{"compound": "cuprous oxide", "space_group": "Pn-3m", "method": "DFT (r2SCAN)", "computed lowest direct band-gap energy E_dir [eV]": 0.784, "expt.": "band gap = 2.1 eV (direct)"}
{"compound": "Cs6CuAgO2", "space_group": "P-6m2", "system": "-0.5% biaxial strain in the (0001) plane", "method": "hybrid DFT (HSE06)", "remark": "doubtful: the differences between the cells may be largely numerical noise or rounding", "computed lowest direct band-gap energy E_dir [eV]": 2.319}
{"compound": "YInN2", "space_group": "Cmmm", "method": "DFT (PBEsol)", "computed lowest direct band-gap energy E_dir [eV]": 0.964}
{"compound": "Hf2SnGeO8", "space_group": "Immm", "system": "-0.8% biaxial strain in the (001) plane", "method": "DFT (PBE)", "computed lowest direct band-gap energy E_dir [eV]": 2.023}
{"compound": "silver iodide", "space_group": "F-43m", "system": "started as I-4m2", "method": "HSE06@PBE", "computed lowest direct band-gap energy E_dir [eV]": 2.406, "expt.": "band gap = 2.8 eV (zincblende)"}
{"compound": "hafnium germanate", "space_group": "Cmmm", "system": "-0.75% uniaxial strain along [010]", "method": "HSE06@PBE", "computed lowest direct band-gap energy E_dir [eV]": 3.224}
{"compound": "WMoSe4", "space_group": "P-6m2", "system": "-1.5% uniaxial strain along [0001]", "method": "GW (G0W0 from PBE)", "computed lowest direct band-gap energy E_dir [eV]": 1.755, "expt.": "unstrained WMoSe4 (alloy, P63/mmc): smallest direct gap = 1.56 eV (optical absorption at room temperature)"}
{"compound": "SbGaS2Te", "space_group": "Imm2", "method": "DFT (PBE)", "remark": "doubtful: the gap is so narrow that the bands may be crossed or inverted", "computed lowest direct band-gap energy E_dir [eV]": 0.167}
{"compound": "MgCd2ZnO4", "space_group": "Pm", "method": "DFT (PBEsol)", "computed lowest direct band-gap energy E_dir [eV]": 0.476}
{"compound": "PbCd4Se5", "space_group": "Imm2", "system": "-0.75% biaxial strain in the (010) plane", "method": "HSE06@PBE", "computed lowest direct band-gap energy E_dir [eV]": 1.991}
{"compound": "Hf2ZrGeO8", "space_group": "P2/m", "system": "-1% biaxial strain in the (001) plane", "method": "HSE06@PBE", "computed lowest direct band-gap energy E_dir [eV]": 4.464}
{"compound": "YBi2O4Cl", "space_group": "P4/mmm", "system": "+0.75% uniaxial strain along [001]", "method": "HSE06@PBE", "computed lowest direct band-gap energy E_dir [eV]": 2.868}